Computed values

Compound	Symmetry	System	Functional	Remark	Result	lab value
Bi<sub>2</sub>Ge<sub>2</sub>O<sub>7</sub>	C2/m	(110) surface plane, 5.7 Å slab	r²SCAN+D3(BJ)	-	calculated direct gap E<sub>g</sub>,dir 3.396 eV	-
GaRhIrTi	I-4m2	substitutional Cr impurity at the Ti site (CrTi), 1 in every 8 substituted	PBEsol	-	lattice constant a 4.055 angstrom; lattice constant c 6.767 angstrom; ⟨d⟩ from the doped site to its 12 NNs 2.698 angstrom; ΔV<sub>atom</sub>/V<sub>atom</sub> -0.520 %	-
SbSe<sub>2</sub>	-	neutral Se vacancy (VSe) in a sheet, simulation box of 48 atoms	HSE06	-	calculated HOMO-LUMO energy gap ΔE<sub>HL</sub> 0.000 eV	-
Ga<sub>7</sub>P<sub>3</sub>As<sub>4</sub>	Imm2	neutral As vacancy (VAs) (site 4 of 4), 28 atoms per supercell, pure elements as reference	MS-PBEl	doubtful: it includes the strain energy of another functional's geometry	defect formation enthalpy ΔH<sub>f</sub> 3.05 eV	-
La<sub>8</sub>Sb<sub>5</sub>S<sub>3</sub>	R-3m	-	MS1	-	DOS within ~0.4 eV of E<sub>F</sub> 0.369 states/eV per atom	-
ordered Zr<sub>0.5</sub>Ti<sub>0.5</sub>Te<sub>2</sub>	P2/m	substitutional Co impurity at the Ti site (CoTi), 1 in every 4 substituted	r²SCAN+rVV10	-	substitutional energy 2.86 eV	-
ordered In<sub>0.5</sub>Ga<sub>0.5</sub>Se<sub>0.75</sub>Te<sub>0.25</sub>	-	neutral Se vacancy (VSe) (site 3 of 3) in a sheet, simulation box of 32 atoms	HISS+SOC	doubtful	conduction band minimum below the vacuum level 4.30 eV	-
Ta5Fe	C2/m	-	HSE12s	doubtful	average volume per atom 17.6 Å3/atom	-
TiS2	C2/m	sheet, 4 layers	rVV10	-	DOS within ~0.2 eV of E<sub>F</sub> 0.126 states/eV per atom	-
Al<sub>8</sub>IrTiHf	I4/mmm	-	PET-OMat-S (machine-learned potential)	-	average volume per atom 16.7 Å3/atom	-
rock-salt zinc monoselenide	-	-	r²SCAN+SOC	-	average volume per atom 18.8 Å3/atom	ZnSe (F-43m): volume = 22.76 Å³/atom (diffraction)
epsilon-SnCu<sub>3</sub>	Pmmn	(001) surface plane, 4.8 Å slab	r2SCAN	-	nearest-neighbor distance averaged over all atoms 2.546 angstrom; film thickness (nucleus to nucleus) 3.107 angstrom; shortest interatomic distance d<sub>min</sub> 2.506 angstrom	-
In<sub>3</sub>NiMg<sub>3</sub>Ge<sub>2</sub>	P-62m	(10-10) surface plane, 6.3 Å slab	r²SCAN+rVV10	-	specific surface energy 0.85 J m⁻²	-
Ga<sub>6</sub>NiCo<sub>5</sub>	-	(010) slab, film thickness ~12 Å, {110}-oriented with respect to the parent cubic axes, Ru in place of the outermost Co	r2SCAN	-	workfunction 4.81 eV	-
ZnCr<sub>4</sub>C<sub>2</sub>P	P-6m2	substitutional Al impurity at the Zn site (AlZn), 1 in every 4 substituted	HSE06	doubtful: it includes the strain energy of another functional's geometry	substitutional energy -8.42 eV	-
Zr5Rh4Cu	P4/mmm	-	PET-OMAD-S (machine-learned potential)	-	stiffness matrix element C44 38.71 GPa; isotropic Poisson ratio (VRH) 0.414	-
pyrite-type GeN<sub>2</sub>	-	(001) surface plane, 9.4 Å slab	PBEsol	-	conduction band minimum below the vacuum level 3.89 eV	-
BeLiN	P2<sub>1</sub>/c	(001) surface plane, 11.8 Å slab	r2SCAN	-	calculated direct gap E<sub>g</sub>,dir 2.238 eV	-
Ga<sub>4</sub>BAs<sub>3</sub>Sb<sub>2</sub>	R3m	neutral H in an interstitial position (H<sub>i</sub>), simulation box of 40 atoms	LDA	doubtful	total magnetization of the cell 0.387 μ_B; largest local spin magnetic moment μ<sub>spin</sub> 0.230 μ_B	-
In<sub>2</sub>SbTe	P4/mmm	(110) surface plane, 12.2 Å slab	r²SCAN+D4	-	DOS within ~0.2 eV of E<sub>F</sub> 0.309 states/eV per atom	-
Co2Ag	P-3m1	(10-10) surface, 4.5 Å film	HISS	doubtful: it includes the strain energy of another functional's geometry	specific surface energy 1.25 J m⁻²	-
Sb<sub>6</sub>STe<sub>8</sub>	-	neutral S-on-Sb antisite (SSb) (site 3 of 3) in a sheet, simulation box of 30 atoms	PBEsol	doubtful	workfunction 5.11 eV	-
Au<sub>3</sub>NbZr<sub>4</sub>	P4/mmm	substitutional Pd impurity at the Au site (PdAu) (8-fold site), 1 in every 12 substituted	r2SCAN	-	lattice constant a 3.328 angstrom; lattice constant c 14.37 angstrom; ⟨d⟩ from the doped site to its 8 NNs 2.951 angstrom; ΔV<sub>atom</sub>/V<sub>atom</sub> -0.345 %	-
Bi<sub>2</sub>SrLi<sub>4</sub>	R-3m	(10-10) surface plane, 6.9 Å slab	PBEsol	-	specific surface energy 0.76 J m⁻²	-